Calculated properties

When Ta8Al2SiGe (space group P422) is calculated with r2SCAN meta-GGA, the volume is 16.7 Å³/atom.
When Ti2Ni3 (space group C2/m) is calculated with r2SCAN meta-GGA, the volume is 12.5 Å³/atom.
When ScAuGe (space group F-43m) is calculated with DFT-LDA, the volume is 19.3 Å³/atom. Experimentally, ScAuGe (P63mc) has a volume of 18.34 Å³/atom (diffraction).
When KAgCdS2 (space group P2/c) is calculated with r2SCAN+D4+SOC, the volume is 25.8 Å³/atom.
When MoSeTe (space group R3m) (+3% biaxial strain in the (0001) plane) is calculated with r2SCAN+rVV10, the volume is 24.0 Å³/atom.
We ran HSE06 hybrid DFT on Pb4CdSTe4 (space group R-3m) (at p = 8 GPa) and found that its volume is 27.7 Å³/atom.
When GeTiN2O (space group I4mm) is calculated with r2SCAN+rVV10, the volume is 13.8 Å³/atom.
We ran r2SCAN+SOC on Hf2RuCu (space group Fm-3m) (-0.8% uniaxial strain along [110]) and found that its volume is 16.8 Å³/atom.
When ordered Rb0.75K0.25H (space group Pm-3m) is calculated with rev-vdW-DF2, the volume is 24.3 Å³/atom.
When MgPtPd2 (space group P4/mmm) (+1% isotropic strain within the (001) plane) is calculated with vdW-DF-cx, the volume is 15.2 Å³/atom.
When HfAuAl (space group P-6m2) is calculated with HSE06 hybrid DFT, the volume is 17.9 Å³/atom.
We ran DFT (PBEsol) on Y2AgSn (space group P4/mmm) and found that its volume is 24.4 Å³/atom.